DFT results

According to SevenNet-0 (machine-learned potential), CuZnO2 (Ima2) has a Voigt–Reuss–Hill shear modulus of 23.37 GPa, a Young's modulus E in the Hill approximation of 66.18 GPa, a highest zone-center phonon frequency of the computed cell of 491.0 1/cm and a ΔE vs. P-4m2 order of -4.800 meV atom⁻¹.

According to PET-OMat-S+D3(BJ) (machine-learned potential), Zr3Si3N8 (R3) has a Voigt–Reuss–Hill shear modulus of 74.61 GPa, a Young's modulus E in the Hill approximation of 192.4 GPa, an elastic stiffness constant C11 of 234.2 GPa, an elastic stiffness constant C12 of 94.98 GPa, an elastic stiffness constant C13 of 96.23 GPa and an elastic stiffness constant C33 of 344.4 GPa.

According to MACE-MPA-0 (machine-learned potential), Sc2BiAlO6 (R32, rhombohedral) has a Voigt–Reuss–Hill shear modulus of 36.36 GPa, a Young's modulus E in the Hill approximation of 100.1 GPa, an elastic stiffness constant C11 of 241.0 GPa, an elastic stiffness constant C12 of 145.5 GPa, an elastic stiffness constant C13 of 81.06 GPa and an elastic stiffness constant C33 of 165.0 GPa.

According to PET-OMat-S (machine-learned potential), NbTaN2 (P-6m2, hexagonal) has a Voigt–Reuss–Hill shear modulus of 218.5 GPa, a Young's modulus E in the Hill approximation of 537.7 GPa, an elastic stiffness constant C11 of 618.5 GPa, an elastic stiffness constant C12 of 195.3 GPa, an elastic stiffness constant C13 of 148.9 GPa and an elastic stiffness constant C33 of 774.0 GPa.

At the PET-MAD-S 1.6 (machine-learned potential) level, AgYSi (P-62m, hexagonal) shows a Voigt–Reuss–Hill shear modulus of 52.10 GPa, a Young's modulus E in the Hill approximation of 129.7 GPa, an elastic stiffness constant C11 of 143.3 GPa, an elastic stiffness constant C12 of 45.50 GPa, an elastic stiffness constant C13 of 59.03 GPa and an elastic stiffness constant C33 of 147.7 GPa.

According to PBE+D3(BJ), HgCdSe2 (P-4m2, tetragonal) has a Voigt–Reuss–Hill shear modulus of 12.85 GPa, a Young's modulus E in the Hill approximation of 35.47 GPa, an elastic stiffness constant C11 of 71.22 GPa, an elastic stiffness constant C12 of 32.44 GPa, an elastic stiffness constant C13 of 44.61 GPa and an elastic stiffness constant C33 of 57.86 GPa.

At the MACE-MPA-0+D3(BJ) (machine-learned potential) level, InAlY2N4 (R3m, rhombohedral) shows a Voigt–Reuss–Hill shear modulus of 90.05 GPa, a Young's modulus E in the Hill approximation of 232.3 GPa, an elastic stiffness constant C11 of 306.8 GPa, an elastic stiffness constant C12 of 137.7 GPa, an elastic stiffness constant C13 of 101.6 GPa and an elastic stiffness constant C33 of 364.2 GPa.

According to GGA-PBE, A-lanthanum oxide has a Voigt–Reuss–Hill shear modulus of 36.79 GPa, a Young's modulus E in the Hill approximation of 99.66 GPa, an elastic stiffness constant C11 of 197.3 GPa, an elastic stiffness constant C12 of 118.5 GPa and an elastic stiffness constant C13 of 77.96 GPa.

At the PET-OMat-S (machine-learned potential) level, ScAlP2 (P3m1) shows a Voigt–Reuss–Hill shear modulus of 15.00 GPa, a Young's modulus E in the Hill approximation of 41.89 GPa, an elastic stiffness constant C11 of 91.52 GPa, an elastic stiffness constant C12 of 48.20 GPa, an elastic stiffness constant C13 of 55.87 GPa and an elastic stiffness constant C33 of 104.6 GPa.

According to GFN1-xTB (tight binding), In3TlAs4 (P3m1, trigonal) has a Voigt–Reuss–Hill shear modulus of 15.93 GPa, a Young's modulus E in the Hill approximation of 43.13 GPa, an elastic stiffness constant C11 of 71.89 GPa, an elastic stiffness constant C12 of 39.48 GPa, an elastic stiffness constant C13 of 32.82 GPa and an elastic stiffness constant C33 of 88.10 GPa.

At the PET-OMat-S (machine-learned potential) level, AlW6SiC4 (P-6m2, hexagonal) shows a Voigt–Reuss–Hill shear modulus of 114.6 GPa, a Young's modulus E in the Hill approximation of 298.3 GPa, an elastic stiffness constant C11 of 378.0 GPa, an elastic stiffness constant C12 of 152.8 GPa, an elastic stiffness constant C13 of 209.2 GPa and an elastic stiffness constant C33 of 363.2 GPa.

According to PET-MAD-S 1.6 (machine-learned potential), CsRbZrF6 (P3m1) has a Voigt–Reuss–Hill shear modulus of 13.28 GPa, a Young's modulus E in the Hill approximation of 34.28 GPa, an elastic stiffness constant C11 of 46.50 GPa, an elastic stiffness constant C12 of 21.31 GPa, an elastic stiffness constant C13 of 17.59 GPa and an elastic stiffness constant C33 of 41.24 GPa.

According to PET-MAD-S 1.6+D3(BJ) (machine-learned potential), BiLiTeO6 (Imma, orthorhombic) has a Voigt–Reuss–Hill shear modulus of 63.00 GPa, a Young's modulus E in the Hill approximation of 152.4 GPa, a VRH Poisson's ratio of 0.210, a longitudinal wave velocity of the polycrystalline aggregate of 5.717 km/s, a transverse wave speed c_T in a polycrystalline solid of 3.465 km/s and a Debye temperature from elastic wave velocities of 457.7 K.

According to PET-OMat-S (machine-learned potential), WSiC2 (P3m1, trigonal) has a Voigt–Reuss–Hill shear modulus of 71.86 GPa, a Young's modulus E in the Hill approximation of 194.4 GPa, an elastic stiffness constant C11 of 336.0 GPa, an elastic stiffness constant C12 of 141.7 GPa, an elastic stiffness constant C13 of 143.3 GPa and an elastic stiffness constant C33 of 470.8 GPa.

At the MACE-MPA-0 (machine-learned potential) level, ZrSc2PbO6 (P21/c, monoclinic) shows a Voigt–Reuss–Hill shear modulus of 36.12 GPa and a Young's modulus E in the Hill approximation of 94.61 GPa.

At the GGA-PBEsol level, Zr3N4 (I-43d) shows a Voigt–Reuss–Hill shear modulus of 16.30 GPa, a Young's modulus E in the Hill approximation of 46.66 GPa, an elastic stiffness constant C11 of 117.5 GPa, an elastic stiffness constant C12 of 110.7 GPa and an elastic stiffness constant C44 of 39.65 GPa. Experimentally, Zr3N4 (Pnma) has a Young's modulus of 171.5 GPa (film, mean of five paired hardness and modulus readings).